DFT results

We ran sX-LDA on the (100) surface plane of Be2HgZn3S6 (#5) (5.6 Å thick film) and found that its theoretical smallest direct gap is 2.946 eV.
We ran HSE12s on the (110) surface of Li2CaI4 (C2/m) (8.6 Å film) and found that its theoretical smallest direct gap is 4.931 eV.
We ran HSE12s on the (11-20) surface of Ga2Al3As2Sb3 (R3m) (6.3 Å film) and found that its theoretical smallest direct gap is 0.667 eV.
When the (10-11) surface plane of geikielite (magnesium titanate) (16.7 Å thick film) is calculated with hybrid DFT (HSE06), the theoretical smallest direct gap is 5.175 eV. In the lab, bulk MgTiO3 (R-3) shows a band gap of 3.7 eV (298 K).
We ran HISS on the (010) surface plane of Al5NAs4 (#8) (5.8 Å thick film) and found that its theoretical smallest direct gap is 1.433 eV.
When the (110) surface of Al2GeTe (I-42d) (10.5 Å film) is calculated with DFT (r2SCAN), the theoretical smallest direct gap is 1.076 eV.
We ran HSE12s on the (010) surface plane of NaSnF2Br (#11) (6.1 Å thick film) and found that its theoretical smallest direct gap is 4.549 eV.
We ran HSE06+D3 on a sheet of Sb6SSe3Te5 (Cm) (2 layers) and found that its theoretical smallest direct gap is 0.742 eV.
We ran r²SCAN+rVV10 on a nanosheet of Sn2PtSe6 (#162) (1-layer-thick film) and found that its theoretical smallest direct gap is 1.794 eV.
When a nanosheet of lead iodide (#156) (thickness of 4 layers) is calculated with HSE12, the theoretical smallest direct gap is 3.257 eV. In the lab, PbI2 (R-3m) shows a band gap of 2.8 eV (film, 2 layers, scanning tunnelling spectroscopy).
We ran HSE12 on the (100) surface plane of KLiZnTe2 (#12) (12.0 Å thick film) and found that its theoretical smallest direct gap is 2.641 eV.
When the (100) surface of Ti3Pt3Ge2Si (Imm2) (8.3 Å film) is calculated with hybrid DFT (HSE06), the theoretical smallest direct gap is 0.334 eV.
When the (110) surface plane of Cu2HgGeSe2Te2 (#42) (8.9 Å thick film) is calculated with hybrid DFT (HSE06), the theoretical smallest direct gap is 0.503 eV.
When a nanosheet of 12H polytype of cadmium iodide (#164) (thickness of 3 layers) is calculated with DFT (LDA), the theoretical smallest direct gap is 2.339 eV. Experiment gives CdI2 (P63mc) a smallest direct gap of 3.8 eV (at an unstated temperature, by optical reflectivity, on a single crystal).
When the (110) surface plane of NaCaP (#216) (4.7 Å thick film) is calculated with hybrid DFT (HSE06), the theoretical smallest direct gap is 2.032 eV.
We ran HISS on the (100) surface of Ga5NAs4 (Imm2) (5.8 Å film) and found that its theoretical smallest direct gap is 1.571 eV.
We ran DFT (r2SCAN) on the (010) surface plane of cesium tetrafluoroborate (#62) (8.7 Å thick film) and found that its theoretical smallest direct gap is 8.057 eV.
We ran HSE06+D3 on Hf5S5Se3Te2 (#8) and found that its theoretical smallest direct gap is 0.734 eV.
When the (10-10) surface plane of InGeO3 (#162) (9.2 Å thick film) is calculated with hybrid DFT (HSE06), the theoretical smallest direct gap is 2.507 eV.
We ran HISS on the (11-20) surface plane of LiBa2CuP2 (#187) (10.7 Å thick film) and found that its theoretical smallest direct gap is 1.583 eV.
We ran hybrid DFT (HSE06) on a sheet of Ge6SnSe8 (R-3) (1 layer) and found that its theoretical smallest direct gap is 1.525 eV.
When HfZrS4 (C2/m) is calculated with HISS, the theoretical smallest direct gap is 2.115 eV.
When K2LiGaAs2 (#64) is calculated with HISS, the theoretical smallest direct gap is 1.825 eV.
We ran hybrid DFT (HSE06) on the (001) surface of K5AuI4 (I4/mmm) (17.3 Å film) and found that its theoretical smallest direct gap is 3.611 eV.